DFT results

- Sn8Ge4PbSi3 (P3m1): r2SCAN+rVV10 (remark: doubtful: it includes the strain energy of another functional's geometry) energy of mixing from Sn2GeSi and Sn2GePb in the P3m1 structure -3.635 meV/atom
- tetragonal SnF4 (tin(IV) fluoride) (I4/mmm), 2D sheet, 3 layers: PBE+D3(BJ) electron affinity 7.3 eV
- trigonal MgZnO2(11-20) surface (P3m1), 4.9 Å film: DFT (PBEsol) ionization energy 5.6 eV
- GeAsSe, substitutional gallium impurity at the germanium site (GaGe) (site 1 of 2) in a sheet, 25% Ga: DFT (r2SCAN) (remark: doubtful) electron affinity 5.7 eV
- CdSe, (10-10) film, about 11 Å thick: DFT-LDA ionization energy 5.8 eV
- rhombohedral Ti4NbAl2C3 (R3m), substitutional sulfur impurity at the carbon site (SC) (site 1 of 3), 1 in 12: DFT (PBEsol) density of states within about 0.4 eV of the Fermi level 0.392 states/eV per atom
- orthorhombic MgNiF4 (Cmmm): mBJ net moment 0.3 μB/atom
- monoclinic Ta2NbC3(100) surface (C2/m), 6.7 Å film: DFT (PBE) (remark: doubtful: it includes the strain energy of another functional's geometry) surface energy 1.6 J/m2
- Ga2TeS, 2D sheet: DFT (r2SCAN) energy of mixing from GaS and GaTe as such sheets 33.55 meV/atom
- alpha-silicon nitride, substitutional sulfur impurity at the nitrogen site (SN) (site 4 of 4), 1 in 16: DFT (PBEsol) lattice constant a 7.871 Å, lattice constant c 5.689 Å, mean distance from the doped site to its 3 nearest neighbours 2.178 Å, change in volume per atom 2.647 %
- tetragonal BaCa3Zr4O12 (P-42m): SevenNet-l3i5+D3(BJ) (machine-learned potential) volume 14 Å³/atom
- Y2O3 (R-3c): DFT (PBEsol) shear modulus (Hill average) 64.66 GPa, Young's modulus (Hill average) 169.2 GPa, elastic constant C11 269.8 GPa, elastic constant C12 136.9 GPa, elastic constant C13 94.70 GPa, elastic constant C33 177.3 GPa; vs measured: Y2O3 (Ia-3): shear modulus = 65 GPa, Young's modulus = 173 GPa
- K4AgAuAs2 (C2/m): PET-OMAD-S+D3(BJ) (machine-learned potential) energy of formation -0.4 eV/atom
- tetragonal La2AuZn (P4/mmm): PET-OMat-S (machine-learned potential) lowest optical phonon at the zone centre (negative if imaginary) 57.61 cm⁻¹
- monoclinic InGa2AlP4(010) surface (Cm), 4.0 Å film: DFT (PBE) ionization energy 5.7 eV
- trigonal Te (P3121), (0001) surface, 6.0 Å film: DFT (PBEsol) surface energy 0.2 J/m2